Computed values

Cd3S2Te (C2/c) / r2SCAN / average distance d_avg from Te to the 6 nearest atoms: 2.977 Å
IrTiGe (Pnma), (001) surface plane, thickness t = 7.3 Å / PBEsol / calculated electronic band gap: 0.00 eV [experiment: bulk IrTiGe (Pnma): band gap = 0 eV (a metal, no gap)]
InZnPt2Sr (I-4m2), In_{Sr}^×, 25 atoms per supercell / HSE06 / mean density of states in a window of roughly ±0.4 eV centred on E_F: 0.343 states/eV per atom
CuSi2P3 (Cm), Se_{P} (next to 2 Cu and 2 Si), 1 of 15 replaced / HSE06 / calculated widest band gap in the vicinity of the Fermi level: 0.321 eV / calculated energy gap between occupied and unoccupied states: 0.000 eV
Cd2Zn3SSe4 (R3m), neutral Zn vacancy (site 1 of 3), 30-atom cell, from the pure elements / SevenNet-0 (machine-learned potential) / ΔE_f: 2.73 eV
PdRh4Mg5 (P4/mmm) / r²SCAN+rVV10 / mean density of states in a window of roughly ±0.2 eV centred on E_F: 0.422 states/eV per atom
In2CuPd3 (P4/mmm), (101) surface plane, thickness t = 9.2 Å / r2SCAN / mean NN distance: 2.664 Å / film thickness measured between the outermost atomic centers: 8.131 Å / shortest nearest-neighbor distance: 2.562 Å
IrP2 (P21/c), (010) surface plane, thickness t = 11.6 Å / PET-OMAD-S (machine-learned potential) / surface energy γ: 1.92 J m-2
Cu2AuPd2 (Cmcm) / PBEsol / ΔE_f: -0.12 eV atom⁻¹
Ga2Ti2Hf (P4/mbm) / r2SCAN / cell length a: 7.252 Å / c-axis lattice parameter: 3.248 Å
HfNiBi (Pmma) / r²SCAN+D3(BJ) (remark: doubtful: the average over energy may be far from the value at the Fermi level itself, and can even change the other way) / mean density of states in a window of roughly ±0.4 eV centred on E_F: 0.549 states/eV per atom
Cu2MnGeS4 (Pmn21), neutral Cu-on-Ge antisite, 32-atom cell / r²SCAN-L / total spin moment per cell: 17 μB / max. atomic spin moment m_s: 4.171 μB
InScLaMg (F-43m), Sc_{La}^×, 32 atoms per supercell / PBEsol / mean density of states in a window of roughly ±0.4 eV centred on E_F: 0.821 states/eV per atom
MnGe (P6/mmm), (10-10) surface, 15.9 Å film / LDA (remark: doubtful: it includes the strain energy of another functional's geometry) / surface energy γ: 1.85 J m-2
InCuY (P-62m), (10-10) surface plane, thickness t = 12.9 Å / PBEsol / surface energy γ: 1.50 J m-2
BaScV2O8 (P-3m1) / r2SCAN / mean density of states in a window of roughly ±0.4 eV centred on E_F: 0.530 states/eV per atom / electron spin polarization in an energy window around E_F: -51.84 % / max. atomic spin moment m_s: 0.147 μB
In7As6Sb (P1), Te_{As} (site 5 of 6), 1 of 12 replaced / HSE06 / calculated energy gap between occupied and unoccupied states: 0.000 eV
Pb2RuSrO6 (P21/c), (001) surface plane, thickness t = 12.4 Å / vdW-DF-cx / mean density of states in a window of roughly ±0.2 eV centred on E_F: 0.373 states/eV per atom / electron spin polarization in an energy window around E_F: -35.78 % / max. atomic spin moment m_s: 1.216 μB
Ga2BaSi2 (Cmcm), (110) surface plane, thickness t = 11.9 Å / LDA / work function Φ: 3.19 eV
LaCoGeN (P4/nmm), neutral O interstitial, 32-atom cell, from the pure elements / r2SCAN / ΔE_f: -2.21 eV
Nb2Tl5S4Cl9 (Immm), Hg substituting for Tl (6-fold site), 1 in 10 / r2SCAN / calculated widest band gap in the vicinity of the Fermi level: 1.611 eV / calculated energy gap between occupied and unoccupied states: 0.000 eV
CsAsF4 (C2), (100) surface plane, thickness t = 19.0 Å / r2SCAN / calculated electronic band gap: 5.22 eV
L12 Pt3Cr, (311) surface plane, thickness t = 5.8 Å / r2SCAN / mean density of states in a window of roughly ±0.2 eV centred on E_F: 0.915 states/eV per atom / electron spin polarization in an energy window around E_F: 35.96 % / max. atomic spin moment m_s: 3.461 μB
In3Pd4Mg2 (P-3m1), Ni_{Pd} (14-fold site), 1 of 16 replaced / HSE06 / energy of substitution: 1.15 eV